Computed values

| compound | symmetry | experimental value | method | volume [Å³/atom] |
|---|---|---|---|---|
| C8H10Cl2N6Zn | C2/c | - | r2SCAN+rVV10 | 10.8 |
| La2CoGaBi | P4/mmm | - | r2SCAN+rVV10 | 25.7 |
| AgTeSe | R3m | - | r2SCAN+rVV10 | 27.3 |
| CsHgTe2 | Cccm | - | r2SCAN+rVV10 | 41.4 |
| C3H9N9O2 | P2_1 | volume = 8.99 Å³/atom (200 K, diffraction) | r2SCAN+rVV10 | 8.6 |
| Ba6AsSe2Cl3 | C2/m | - | r2SCAN+rVV10 | 34.1 |
| Tl5V3Cl12 | P-62m | - | r2SCAN+U+rVV10 | 26.5 |
| FeCoGaSi | F-43m | - | r2SCAN meta-GGA | 11.0 |
| CrTaF6 | Fm-3m | - | r2SCAN+U | 18.8 |
| K4As3 | Cmcm | - | r2SCAN+rVV10 | 32.2 |
| VAgAl2 | P4/mmm | - | r2SCAN meta-GGA | 15.2 |
| RbYMnSe3 | Cmcm | - | r2SCAN+rVV10 | 28.6 |
| Cu5Au6As | Immm | - | r2SCAN meta-GGA | 15.2 |
| Mg7Pd2Zn2 | C2/m | - | r2SCAN meta-GGA | 18.2 |
| CsReO4 | Pnma | - | r2SCAN meta-GGA | 20.6 |
| BaNi4As3 | P4/mmm | - | r2SCAN meta-GGA | 17.4 |